When CuS3SnY (P21/m, No. 11) ((001) biaxial strain, ε = -1.5%) is calculated with PET-OMAD-S (machine-learned potential), the mean atomic volume is 20.3 Å3/atom.
We ran HSE06+D3 on C20H18 (C2) (+3.6% biaxial strain in the (001) plane, other dimensions held) and found that its calculated electronic band gap is 4.05 eV.
When cubic Pd$_{3}$In$_{7}$ (Im$\bar{3}$m, cubic) is calculated with r2SCAN meta-GGA, the mean atomic volume is 21.5 Å3/atom.
We ran DFT (PBEsol) on LiO2Cl (Cmcm) and found that its G$_{Hill}$ is 13.91 GPa, its isotropic Young's modulus in the Voigt–Reuss–Hill (VRH) scheme is 35.64 GPa, its ν$_{VRH}$ is 0.281, its longitudinal wave velocity of the polycrystalline aggregate is 4.527 km/s and its polycrystalline shear wave velocity is 2.497 km/s.
When monoclinic HfSnS$_{3}$Se (Pm, monoclinic) is calculated with vdW-DF2 (remark: doubtful: this method may have relaxed the cell to another structure than the given one), the mean atomic volume is 26.9 Å3/atom.
When α-B (R$\bar{3}$m, rhombohedral) (-1.6% [11$\bar{2}$0] uniaxial strain) is calculated with DFT (PBEsol), the calculated smallest valence-to-conduction band gap at the same k-point is 1.543 eV. In the lab, B (amorphous) shows a smallest direct gap of 2.08 eV (298 K, onset of direct absorption, tentative assignment, 0.37 um film, optical absorption).
We ran optB88-vdW on NbS2 (P63/mmc) and found that its electronic DOS in a window of about ±0.4 eV centered on the Fermi energy is 0.609 states/eV per atom.
When trigonal Pt$_{7}$Ni$_{2}$ (P$\bar{3}$1m, trigonal) (spin polarisation off) is calculated with DFT-LDA (remark: doubtful: it includes the strain energy of another functional's geometry), the ΔE relative to the ferromagnetic (FM) start is 19.75 meV per Ni atom.
We ran SCAN+rVV10 on tetragonal CrHfF$_{6}$ (I4/mmm, tetragonal) (ferromagnetic (110) sheets with alternating magnetization) (remark: doubtful: it includes the strain energy of another functional's geometry) and found that its energy difference ΔE relative to the ferromagnetically initialised solution is -6.71 meV per Cr atom.
When trigonal ordered Hg$_{0.75}$Zn$_{0.25}$S$_{0.5}$Te$_{0.5}$ (P3m1, trigonal) is calculated with SevenNet-0 (machine-learned potential), the G$_{Hill}$ is 9.59 GPa, the isotropic Young's modulus in the Voigt–Reuss–Hill (VRH) scheme is 26.64 GPa, the second-order elastic constant C$_{11}$ is 51.45 GPa, the second-order elastic constant C$_{12}$ is 33.63 GPa, the second-order elastic constant C$_{13}$ is 31.17 GPa and the second-order elastic constant C$_{33}$ is 66.04 GPa.
When monoclinic ScHf$_{2}$VC$_{4}$ (P2/m, monoclinic) ((010) biaxial strain, ε = -4.5%) is calculated with SevenNet-0 (machine-learned potential), the ΔE vs. the undeformed cell is 65.51 meV/atom and the ⟨σ$_{∥}$⟩ (tension positive) is -21.55 GPa.
When tetragonal TaGe$_{2}$ (I4/mmm, tetragonal) is calculated with WC, the calculated electronic band gap is 0.00 eV. When TaGe2 (phase not stated) is measured, the band gap is 0 eV (metallic, no gap).
We ran r2SCAN meta-GGA on tetragonal Ni$_{12}$AlP$_{3}$ (P4/mmm, tetragonal) (at 6 gigapascals) and found that its mean atomic volume is 10.2 Å3/atom.
When orthorhombic Cu$_{2}$Ag$_{3}$Sn (Cmmm, orthorhombic) is calculated with PET-OMAD-S (machine-learned potential) (remark: doubtful: it relaxed to a cell whose proportions differ from the given one's by over 8%), the incompressibility is 110 GPa.
We ran WC on Fe2CoNi (P4/mmm) and found that its calculated electronic band gap is 0.00 eV.
We ran r2SCAN meta-GGA on CuZn2P2O8 (P-1) (-1.2% biaxial strain in the (100) plane) and found that its net magnetization is 0.08 μB/atom.
We ran HSE06 hybrid DFT on rhombohedral Sn$_{2}$Ge$_{5}$Te$_{7}$ (R$\bar{3}$m, rhombohedral) (+2% [0001] uniaxial strain) (remark: doubtful: so small a gap may close between the k-points) and found that its calculated electronic band gap is 0.07 eV.
When rhombohedral NaAlS$_{2}$ (R3m, rhombohedral) is calculated with vdW-DF-C09 (remark: doubtful: it includes the strain energy of another functional's geometry), the formation energy from the elements is -1.31 eV per atom.
We ran DFT (PBEsol) on orthorhombic Cs$_{2}$Te$_{3}$ (Cmc2$_{1}$, orthorhombic) (-2% [100] uniaxial strain) and found that its directionally averaged hole effective mass (harmonic mean) is 0.563 m0, its ΔE vs. the undeformed cell is 1.378 meV/atom and its uniaxial stress σ (positive in tension) is -0.523 GPa.
When trigonal CuPtF$_{6}$ (P$\bar{3}$1c, trigonal) is calculated with SevenNet-0 (machine-learned potential), the G$_{Hill}$ is 11.88 GPa, the isotropic Young's modulus in the Voigt–Reuss–Hill (VRH) scheme is 32.15 GPa, the second-order elastic constant C$_{11}$ is 47.91 GPa, the second-order elastic constant C$_{12}$ is 23.99 GPa, the second-order elastic constant C$_{13}$ is 30.86 GPa and the second-order elastic constant C$_{33}$ is 70.72 GPa.
When orthorhombic Ca$_{3}$SiO (Imma, orthorhombic) (-2% [100] uniaxial strain) is calculated with MACE-MPA-0+D3(BJ) (machine-learned potential), the mean atomic volume is 20.5 Å3/atom. Experiment gives unstrained Ca3SiO (Pnma) a volume of 20.98 Å³/atom (diffraction).
We ran PET-MAD-S 1.6+D3(BJ) (machine-learned potential) on CaF2 (Pnma) and found that its incompressibility is 89 GPa. Experiment gives CaF2 (Pnma) a bulk modulus of 74 GPa (α-PbCl2 type, high-pressure phase, zero-pressure value from equation of state, bulk material).
We ran DFT (PBEsol) on tetragonal Y$_{5}$NiS$_{4}$ (I4/m, tetragonal) and found that its formation energy from the elements is -1.78 eV per atom.
We ran DFT (PBEsol) on tetragonal MgZnSiAl$_{2}$ (I4mm, tetragonal) (+2% [110] uniaxial strain) and found that its electronic DOS in a window of about ±0.2 eV centered on the Fermi energy is 0.325 states/eV per atom, its ΔE vs. the undeformed cell is 1.421 meV/atom and its uniaxial stress σ (positive in tension) is 1.395 GPa.